Task: estimate the HSE result for CuLi2P [P63/mmc, No. 194].
Answer: cell volume per atom 13.5 Å³ per atom
In the lab, it shows a volume of 13.67 Å³/atom (150 K, diffraction).

Q: What does RPBE give for the (112) surface of MnRhPdGa [I-4m2] (slab: large)?
A: The energy of oxygen adsorption with the revised Perdew–Burke–Ernzerhof (RPBE) functional is 0.34 eV, the ΔE_CO* (RPBE) is -1.54 eV and the RPBE adsorption energy difference ΔE_O − ΔE_CO is 1.88 eV.

Q: What does r²SCAN give for BaLaNd2Au3 [Cmcm] (remark: 4f moments left out)?
A: The net magnetization is 0.00 μB/atom.

Task: estimate the r2SCAN+rVV10 result for RbKBiBO6C [R-3m, No. 166].
Answer: net magnetization 0.00 μB/atom

Q: What does r2SCAN+rVV10 give for RaB2O4 [Pbcn, No. 60]?
A: The net magnetization is 0.00 μB/atom.

Q: What does r²SCAN give for CrP2 [Cmc21, No. 36]?
A: The net magnetization is 0.00 μB/atom.

Task: estimate the r²SCAN result for Ir2Si [P2/m, No. 10].
Answer: calculated bandgap 0.00 eV

Q: What does r²SCAN give for FeSi-type OsSi [P213]?
A: The calculated density is 13.46 g/cm3 and the E_coh is 6.77 eV atom⁻¹.
Experiment gives it a density of 13.71 g/cm³ (FeSi type).

Q: What does r2SCAN+rVV10 give for the (100) surface of Ga5SbAs4 [I-4]?
A: The surface energy per unit area is 0.93 J/m².

Task: estimate the HSE result for SnTiO4 [Cmmm, No. 65].
Answer: cell volume per atom 11.2 Å³ per atom

Task: estimate the r²SCAN result for Ti14Ba3N21 [P3, No. 143].
Answer: cell volume per atom 13.0 Å³ per atom

Q: What does HSE give for Al7InMn3EuTe16 [P1, No. 1] (remark: the magnetic order is undecided)?
A: The net magnetization is 0.43 μB/atom.